Computed values

At the r2SCAN+rVV10 level, full-Heusler Ni2HfSn shows an atomisation energy per atom of 5.50 eV atom⁻¹.

At the MS2 level, tetragonal lanthanum oxide chloride shows a calculated minimum direct band gap of 4.52 eV.

According to DD-RSH-CAM with spin-orbit coupling, Na3Sn2ClF6 (R-3c, No. 167) (r2SCAN-optimized structure) has a calculated energy gap of 5.83 eV. In experiments on it, the band gap is 3.88 eV (UV-vis-NIR diffuse reflectance).

At the vdW-DF2 level, C14 Laves phase NbFe2 (P63/mmc, No. 194) shows an E_form of -0.12 eV atom⁻¹. In experiments on it, the formation enthalpy is -11.1 kcal/mol (298 K).

According to B3LYP, zinc aluminate spinel (Fd-3m, No. 227) has an orientation-averaged shear modulus G of 111 GPa, a polycrystalline Young's modulus E of 282 GPa, a ν_iso of 0.268, a second-order elastic constant C11 of 296 GPa, a second-order elastic constant C12 of 155 GPa and a second-order elastic constant C13 of 155 GPa. In experiments on it, the shear modulus is 95.1 GPa (gahnite, Voigt-Reuss-Hill average, Brillouin scattering), the Young's modulus is 242 GPa (spinel, ceramic, fully dense), the C11 is 295 GPa (spinel, single crystal, 298 K, Brillouin scattering) and the C12 is 163 GPa (spinel, single crystal, 298 K, Brillouin scattering).

According to HSE06+D3, lithium metaborate (LiBO2) (P21/c, No. 14) has a volume per atom of 8.9 Å³ per atom. In the lab, it shows a volume of 9.26 Å³/atom (diffraction).

At the LAK level, B1 ytterbium monoarsenide (r2SCAN-optimized structure) shows a calculated energy gap of 0.00 eV. Measurements on it find a band gap of 0 eV (a metal, no gap).

According to optB88-vdW, orthorhombic dicalcium germanide has an E_form of -0.72 eV atom⁻¹.